DFT results

Task: estimate the DD-r²SCANH result for AgTlSnF$_6$ (P312).
Answer: calculated band gap 7.13 eV

Task: estimate the SCAN result for Cs2SrSn2Se3S (Cm).
Answer: calculated band gap 1.01 eV

Task: estimate the HISS result for Ga$_2$BSb$_3$ (Imm2).
Answer: calculated band gap 0.81 eV

Task: estimate the AM05 result for Rb$_4$Na$_2$AsP (P$\bar{6}$m2) (on the lattice of K4Na2AsP).
Answer: calculated band gap 0.44 eV

Task: estimate the HSEsol result for MgZr$_2$C (R3m) (on the lattice of MgTi2C).
Answer: calculated band gap 0.00 eV

Q: What does HSE06 give for ordered CdS$_{0.5}$Te$_{0.5}$ (R3m)?
A: The calculated band gap is 0.87 eV.

Task: estimate the HLE17 result for ZnS (P6$_3$mc).
Answer: calculated band gap 3.32 eV
In experiments on ZnS (phase not stated), the band gap is 3.6 eV (bulk).

Q: What does r2SCAN give for In2Al2P3Sb (R3m) (-1% biaxial strain in the (11-20) plane)?
A: The calculated band gap is 0.87 eV.

Q: What does HISS+SOC give for Ta$_2$O$_5$ (C2/m) (remark: doubtful: a label or description may not fit the structure that was computed)?
A: The calculated band gap is 5.50 eV.
In the lab, Ta2O5 (phase not stated) shows a band gap of 4.0 eV (n-type).

Q: What does PBEsol give for AgAlS2 (Pna21)?
A: The calculated band gap is 1.98 eV.
As measured, AgAlS2 (I-42d) has a band gap of 3.13 eV (single crystal, room-temperature gap).

Q: What does optB88-vdW give for RbBaBi (P4/nmm)?
A: The calculated band gap is 0.49 eV.

Q: What does HSE03 give for LiNbOsSn (F$\bar{4}$3m)?
A: The calculated band gap is 0.79 eV.